formula & symmetry & case & functional & remark & result & measured \\
\hline
Mg2ZrO4 & Imma & - & PBEsol & - & average electron effective mass 1.13 m0 & - \\
OsPt5 & No. 65 & - & SOGGA11 & - & DOS within ~0.2 eV of EF 1.298 states/eV per atom & - \\
GaB3N4 & No. 6 & - & HSE06 & - & cell volume per atom 7.7 Å3/atom & - \\
rock-salt InN & - & -3% strain applied along the [110] axis & PBEsol & without LO-TO splitting & ω_max(Γ) 322 cm⁻¹ & InN (F-43m): highest zone-centre phonon 457 cm⁻¹ (film, Raman scattering) \\
ordered Cd0.25Hg0.75Te & No. 121 & under +4.5% shear between [001] and [110] & Stillinger-Weber (force field) & without LO-TO splitting & ω_max(Γ) 187 cm⁻¹ & - \\
wurtzite CdO & P63mc & - & HISS & - & theoretical band-gap energy 1.88 eV & CdO (Fm-3m): optical gap 2.2 eV \\
ordered Cd0.2Zn0.8S0.2Se0.8 & No. 119 & - & r2SCAN & - & formation energy -0.84 eV atom⁻¹ & - \\
K2CaZnSTe2 & No. 8 & - & TM & - & mh* (harmonic average over directions) 0.772 m0 & - \\
Si5C & No. 187 & -2% strain applied along the [1-100] axis & WC & - & DOS within ~0.4 eV of EF 0.132 states/eV per atom & - \\
HfO2 & No. 29 & - & PBEsol0 & without LO-TO splitting & ω_max(Γ) 757 cm⁻¹ & HfO2 (monoclinic, P21/c): highest zone-centre phonon 774 cm⁻¹ (highest Raman-active mode, Raman spectroscopy) \\
RbK2LaBr6 & R3 & +0.5% biaxial strain in the (0001) plane & r2SCAN & - & cell volume per atom 41.9 Å3/atom & - \\
scheelite-type SrMoO4 & - & under biaxial strain of +1.5% in the (001) plane & sX-LDA & - & theoretical band-gap energy 5.03 eV & - \\
SrPdCd & No. 187 & - & vdW-DF3-opt1 & doubtful & mean Fermi velocity ⟨vF⟩ 6.320 10⁵ m/s & - \\
HfZrTiS6 & No. 149 & - & LDA & doubtful: it includes the strain energy of another functional's geometry & formation energy -1.59 eV atom⁻¹ & - \\
Ba2H3Br & No. 164 & - & PBE0 & - & theoretical minimum direct band gap 4.111 eV & - \\
HfMnRuRh & No. 216 & - & LDA & - & formation energy -0.33 eV atom⁻¹ & - \\
Tl4AsBi3 & No. 215 & - & OFR2 & - & DOS within ~0.2 eV of EF 0.219 states/eV per atom & - \\
ordered Cd0.4Zn0.6Te & No. 119 & - & r2SCAN & - & average electron effective mass 0.10 m0 & - \\
CaGeO3 perovskite & No. 62 & +0.5% strain applied along the [001] axis & r2SCAN+D3(BJ) & - & theoretical band-gap energy 2.97 eV & - \\
SrPb3Se4 & No. 65 & - & PET-OMat-S (machine-learned potential) & - & cell volume per atom 30.4 Å3/atom & - \\
Ca2ZnNi2 & No. 71 & - & PBEsol & - & bulk modulus K 67 GPa & - \\
Ag2PbZrS2Se2 & No. 5 & - & PET-MAD-S 1.6 (machine-learned potential) & - & shear modulus (VRH average) 6.98 GPa; Young's modulus (Voigt–Reuss–Hill average) 19.22 GPa; VRH Poisson's ratio 0.378; longitudinal wave speed cL in a polycrystal 2.455 km s⁻¹; transverse elastic wave velocity in the polycrystal 1.089 km s⁻¹; θD from the mean sound velocity 123.5 K & - \\
Y4ZnAl3 & No. 123 & - & r2SCAN & - & cell volume per atom 23.2 Å3/atom & - \\
Al2BP2As & P3m1 & +0.5% biaxial strain in the (0001) plane & HSE06 & - & theoretical band-gap energy 1.80 eV & - \\